First-principles data

HSE06 hybrid DFT predicts that Sb₂O(SO₄)(TeO₃) [P1̄, triclinic] has a calculated minimum direct energy gap of 4.89 eV.

HSE06 hybrid DFT gives chalcopyrite CuBS₂ a calculated minimum direct energy gap of 2.77 eV. Experimentally, it has a band gap of 3.61 eV (powder, UV-Vis diffuse reflectance).